| Formula | Symmetry | System | Method | Remark | Result | measured |
|---|---|---|---|---|---|---|
| andalusite (Al2SiO5) | - | temperature: 300 | Boltzmann equation in r²SCAN | - | κl,avg (300 K, phonon BTE, r2SCAN) 11.72 W/(m K); lattice thermal conductivity along the least conductive direction at 300 K (r2SCAN) 7.91 W/(m K); ratio of the largest to the smallest principal lattice thermal conductivity at 300 K calculated with r2SCAN 1.8; mean fractional phonon linewidth ⟨Γ/ω⟩ at T = 300 K from r²SCAN 1.7 %; off-diagonal fraction κOD/κL at 300 K (BTE, r2SCAN) 6.89 % | thermal conductivity 7.58 W/(m K) (andalusite, 293 K) |
| Ga3AlO6 | P-1 | temperature: 300, grain: 3 | Boltzmann equation in r²SCAN | - | κl,avg (300 K, phonon BTE, r2SCAN) 15.74 W/(m K); lattice thermal conductivity along the least conductive direction at 300 K (BTE, r2SCAN) 13.25 W/(m K); ratio of κL in the most conductive direction to that in the least conductive at 300 K (Boltzmann transport, r²SCAN) 1.32; mean fractional phonon linewidth at T = 300 K from r²SCAN Boltzmann transport calculations 1.10 %; off-diagonal fraction κOD/κL at 300 K (BTE, r2SCAN) 3.00 %; κl,avg at T = 300 K and grain size d = 3 nm from r²SCAN Boltzmann transport calculations 1.91 W/(m K) | - |
| CuAlSiSe4 | I-4 | temperature: 300 | Boltzmann equation in r²SCAN | - | κl,avg (300 K, phonon BTE, r2SCAN) 6.04 W/(m K); lattice thermal conductivity along the least conductive direction at 300 K (BTE, r2SCAN) 5.46 W/(m K); ratio of κL in the most conductive direction to that in the least conductive at 300 K (Boltzmann transport, r²SCAN) 1.32; mean fractional phonon linewidth at T = 300 K from r²SCAN Boltzmann transport calculations 1.43 % | - |
| Bi2FeO6 | P-1 | temperature: 300 | Boltzmann equation in r²SCAN | without scattering by spins | κl,avg (300 K, phonon BTE, r2SCAN) 1.75 W/(m K); lattice thermal conductivity along the least conductive direction at 300 K (r2SCAN) 1.44 W/(m K); ratio of the largest to the smallest principal lattice thermal conductivity at 300 K calculated with r2SCAN 1.41 | - |
| MgTe | F-43m | temperature: 300 | Boltzmann equation in r²SCAN | - | κl,avg (300 K, phonon BTE, r2SCAN) 18.16 W/(m K); lattice thermal conductivity along the least conductive direction at 300 K (r2SCAN) 18.16 W/(m K); ratio of κL in the most conductive direction to that in the least conductive at 300 K (Boltzmann transport, r²SCAN) 1.00; mean fractional phonon linewidth at T = 300 K from r²SCAN Boltzmann transport calculations 0.79 %; off-diagonal fraction κOD/κL at 300 K (BTE, r2SCAN) 0.64 % | - |
| Ag2BeGeO4 | I-4 | - | Boltzmann equation in r²SCAN | - | κl,avg (300 K, phonon BTE, r2SCAN) 1.71 W/(m K); lattice thermal conductivity along the least conductive direction at 300 K (BTE, r2SCAN) 1.25 W/(m K); ratio of κL in the most conductive direction to that in the least conductive at 300 K (Boltzmann transport, r²SCAN) 1.55; mean fractional phonon linewidth at T = 300 K from r²SCAN Boltzmann transport calculations 4.20 %; off-diagonal fraction κOD/κL at 300 K (BTE, r2SCAN) 15.95 % | - |
| MgCdZn2Te4 | I-4 | temperature: 300 | Boltzmann equation in r²SCAN+rVV10 | - | κl,avg (300 K, phonon BTE, r2SCAN) 6.76 W/(m K); lattice thermal conductivity along the least conductive direction at 300 K (dispersion-corrected r2SCAN) 6.53 W/(m K); ratio of κL in the most conductive direction to that in the least conductive at 300 K (Boltzmann transport, r²SCAN) 1.05; mean fractional phonon linewidth at T = 300 K from r²SCAN Boltzmann transport calculations 1.13 %; off-diagonal fraction κOD/κL at 300 K (BTE, r2SCAN) 1.10 % | - |
| chalcopyrite CuGaTe2 | I-42d | temperature: 300 | Boltzmann equation in r²SCAN | - | κl,avg (300 K, phonon BTE, r2SCAN) 11.88 W/(m K); lattice thermal conductivity along the least conductive direction at 300 K (BTE, r2SCAN) 11.86 W/(m K); ratio of κL in the most conductive direction to that in the least conductive at 300 K (Boltzmann transport, r²SCAN) 1.00; mean fractional phonon linewidth at T = 300 K from r²SCAN Boltzmann transport calculations 0.97 %; off-diagonal fraction κOD/κL at 300 K (BTE, r2SCAN) 1.25 % | thermal conductivity 7.4 W/(m K) (300 K) |
| Mg3CdS4 | Pmn2_1 | temperature: 300, grain: 20 | Boltzmann equation in r²SCAN | - | κl,avg (300 K, phonon BTE, r2SCAN) 8.78 W/(m K); lattice thermal conductivity along the least conductive direction at 300 K (BTE, r2SCAN) 7.76 W/(m K); ratio of κL in the most conductive direction to that in the least conductive at 300 K (Boltzmann transport, r²SCAN) 1.22; mean fractional phonon linewidth at T = 300 K from r²SCAN Boltzmann transport calculations 1.03 %; off-diagonal fraction κOD/κL at 300 K (BTE, r2SCAN) 2.20 %; r²SCAN κl,avg at T = 300 K and grain size d = 20 nm 2.53 W/(m K) | - |
| Mg2NbN3 | P2_1/c | temperature: 300 | Boltzmann equation in r²SCAN | - | κl,avg (300 K, phonon BTE, r2SCAN) 6.82 W/(m K); lattice thermal conductivity along the least conductive direction at 300 K (r2SCAN) 6.09 W/(m K); ratio of κL in the most conductive direction to that in the least conductive at 300 K (Boltzmann transport, r²SCAN) 1.21; mean fractional phonon linewidth at T = 300 K from r²SCAN Boltzmann transport calculations 2.11 % | - |
| ZnAlSbTe | Pmn2_1 | temperature: 300 | Boltzmann equation in r²SCAN | - | κl,avg (300 K, phonon BTE, r2SCAN) 14.24 W/(m K); lattice thermal conductivity along the least conductive direction at 300 K (BTE, r2SCAN) 13.60 W/(m K); ratio of κL in the most conductive direction to that in the least conductive at 300 K (Boltzmann transport, r²SCAN) 1.10; mean fractional phonon linewidth ⟨Γ/ω⟩ at T = 300 K from r²SCAN 0.7 %; proportion of the phonon thermal conductivity due to interband tunnelling at 300 K in r2SCAN 0.31 % | - |
| Hf4PdC3 | P6_3/mmc | temperature: 300 | Boltzmann equation in r²SCAN | without scattering by electrons; metallic, and in good metals electrons carry most of the heat; the lattice part leaves out scattering by electrons, so may be too high | κl,avg (300 K, phonon BTE, r2SCAN) 7.03 W/(m K); lattice thermal conductivity along the least conductive direction at 300 K (BTE, r2SCAN) 3.34 W/(m K); ratio of κL in the most conductive direction to that in the least conductive at 300 K (Boltzmann transport, r²SCAN) 2.66 | - |
| ScSbS3 | Pnma | temperature: 300 | Boltzmann equation in r²SCAN+rVV10 | - | κl,avg (300 K, phonon BTE, r2SCAN) 2.65 W/(m K); lattice thermal conductivity along the least conductive direction at 300 K (r2SCAN) 1.17 W/(m K); ratio of κL in the most conductive direction to that in the least conductive at 300 K (Boltzmann transport, r²SCAN) 4.53; mean fractional phonon linewidth at T = 300 K from r²SCAN Boltzmann transport calculations 2.19 %; off-diagonal fraction κOD/κL at 300 K (BTE, r2SCAN) 7.84 % | - |
| CuCdAlTe3 | C222_1 | temperature: 300 | Boltzmann equation in r²SCAN | - | κl,avg (300 K, phonon BTE, r2SCAN) 4.35 W/(m K); lattice thermal conductivity along the least conductive direction at 300 K (BTE, r2SCAN) 3.37 W/(m K); ratio of κL in the most conductive direction to that in the least conductive at 300 K (Boltzmann transport, r²SCAN) 1.48; mean fractional phonon linewidth at T = 300 K from r²SCAN Boltzmann transport calculations 1.39 %; off-diagonal fraction κOD/κL at 300 K (BTE, r2SCAN) 2.21 % | - |
| MgBeS2 | Pna2_1 | temperature: 300, grain: 20 | Boltzmann equation in r²SCAN | - | κl,avg (300 K, phonon BTE, r2SCAN) 18.83 W/(m K); lattice thermal conductivity along the least conductive direction at 300 K (BTE, r2SCAN) 18.16 W/(m K); ratio of κL in the most conductive direction to that in the least conductive at 300 K (Boltzmann transport, r²SCAN) 1.11; mean fractional phonon linewidth at T = 300 K from r²SCAN Boltzmann transport calculations 0.67 %; off-diagonal fraction κOD/κL at 300 K (BTE, r2SCAN) 1.17 %; r²SCAN κl,avg at T = 300 K and grain size d = 20 nm 4.91 W/(m K) | - |
| ZnBeTe2 | I-42d | temperature: 300 | Boltzmann equation in r²SCAN+rVV10 | - | κl,avg (300 K, phonon BTE, r2SCAN) 16.76 W/(m K); lattice thermal conductivity along the least conductive direction at 300 K (BTE, r2SCAN) 15.91 W/(m K); ratio of κL in the most conductive direction to that in the least conductive at 300 K (Boltzmann transport, r²SCAN) 1.08; mean fractional phonon linewidth at T = 300 K from r²SCAN Boltzmann transport calculations 0.51 %; off-diagonal fraction κOD/κL at 300 K (BTE, r2SCAN) 0.85 % | - |
| Mg2Cd2TeSe3 | Cm | temperature: 300 | Boltzmann equation in r²SCAN+rVV10 | - | κl,avg (300 K, phonon BTE, r2SCAN) 4.26 W/(m K); lattice thermal conductivity along the least conductive direction at 300 K (BTE, r2SCAN) 3.49 W/(m K); ratio of κL in the most conductive direction to that in the least conductive at 300 K (Boltzmann transport, r²SCAN) 1.42; mean relative phonon linewidth at 300 K (dispersion-corrected r2SCAN) 1.4 % | - |
| thortveitite (Sc2Si2O7) | C2/m | temperature: 300 | Boltzmann equation in r²SCAN | - | κl,avg (300 K, phonon BTE, r2SCAN) 9.91 W/(m K); lattice thermal conductivity along the least conductive direction at 300 K (r2SCAN) 9.26 W/(m K); ratio of the largest to the smallest principal lattice thermal conductivity at 300 K calculated with r2SCAN 1.16; mean fractional phonon linewidth ⟨Γ/ω⟩ at T = 300 K from r²SCAN 1.7 %; off-diagonal fraction κOD/κL at 300 K (BTE, r2SCAN) 4.18 % | thermal conductivity 9.3 W/(m K) (polycrystal, 295 K, steady-state thermoreflectance) |
| Zn2VN3 | Cmc2_1 | - | Boltzmann equation in r²SCAN | - | κl,avg (300 K, phonon BTE, r2SCAN) 27.56 W/(m K); lattice thermal conductivity along the least conductive direction at 300 K (BTE, r2SCAN) 26.92 W/(m K); ratio of κL in the most conductive direction to that in the least conductive at 300 K (Boltzmann transport, r²SCAN) 1.06; mean fractional phonon linewidth at T = 300 K from r²SCAN Boltzmann transport calculations 1.28 %; off-diagonal fraction κOD/κL at 300 K (BTE, r2SCAN) 0.67 % | - |
| Y3CrO6 | R-3 | temperature: 300, grain: 20 | Boltzmann equation in r²SCAN | without scattering by spins | κl,avg (300 K, phonon BTE, r2SCAN) 13.07 W/(m K); lattice thermal conductivity along the least conductive direction at 300 K (BTE, r2SCAN) 11.42 W/(m K); ratio of κL in the most conductive direction to that in the least conductive at 300 K (Boltzmann transport, r²SCAN) 1.22; r²SCAN κl,avg at T = 300 K and grain size d = 20 nm 3.61 W/(m K) | - |
| Sc2O3 | R-3c | temperature: 300 | Boltzmann equation in r²SCAN | - | κl,avg (300 K, phonon BTE, r2SCAN) 15.78 W/(m K); lattice thermal conductivity along the least conductive direction at 300 K (r2SCAN) 15.71 W/(m K); ratio of κL in the most conductive direction to that in the least conductive at 300 K (Boltzmann transport, r²SCAN) 1.01; mean fractional phonon linewidth at T = 300 K from r²SCAN Boltzmann transport calculations 1.38 %; off-diagonal fraction κOD/κL at 300 K (BTE, r2SCAN) 2.99 % | Sc2O3 (Ia-3): thermal conductivity 16.5 W/(m K) (undoped) |
| CdSnP2 chalcopyrite | - | temperature: 300, grain: 1 | Boltzmann equation in r²SCAN+rVV10 | - | κl,avg (300 K, phonon BTE, r2SCAN) 16.84 W/(m K); lattice thermal conductivity along the least conductive direction at 300 K (BTE, r2SCAN) 16.77 W/(m K); ratio of κL in the most conductive direction to that in the least conductive at 300 K (Boltzmann transport, r²SCAN) 1.01; mean fractional phonon linewidth at T = 300 K from r²SCAN Boltzmann transport calculations 0.48 %; off-diagonal fraction κOD/κL at 300 K (BTE, r2SCAN) 0.60 %; κl,avg at T = 300 K and grain size d = 1 nm from r²SCAN Boltzmann transport calculations 0.418 W/(m K) | thermal conductivity 14 W/(m K) (chalcopyrite, 300 K) |
| Mg3In2Se6 | C2/m | temperature: 300 | Boltzmann equation in r²SCAN | - | κl,avg (300 K, phonon BTE, r2SCAN) 1.18 W/(m K); lattice thermal conductivity along the least conductive direction at 300 K (BTE, r2SCAN) 1.03 W/(m K); ratio of κL in the most conductive direction to that in the least conductive at 300 K (Boltzmann transport, r²SCAN) 1.33; mean fractional phonon linewidth ⟨Γ/ω⟩ at T = 300 K from r²SCAN 6.6 %; proportion of the phonon thermal conductivity due to interband tunnelling at 300 K in r2SCAN 27.19 % | - |
| Mg2AsN3 | Cmc21 | temperature: 300, grain: 40 | Boltzmann equation in r²SCAN | - | κl,avg (300 K, phonon BTE, r2SCAN) 43.24 W/(m K); lattice thermal conductivity along the least conductive direction at 300 K (BTE, r2SCAN) 39.52 W/(m K); ratio of κL in the most conductive direction to that in the least conductive at 300 K (Boltzmann transport, r²SCAN) 1.24; mean fractional phonon linewidth at T = 300 K from r²SCAN Boltzmann transport calculations 0.62 %; off-diagonal fraction κOD/κL at 300 K (BTE, r2SCAN) 0.62 %; κl,avg at T = 300 K and grain size d = 40 nm from r²SCAN Boltzmann transport calculations 14.27 W/(m K) | - |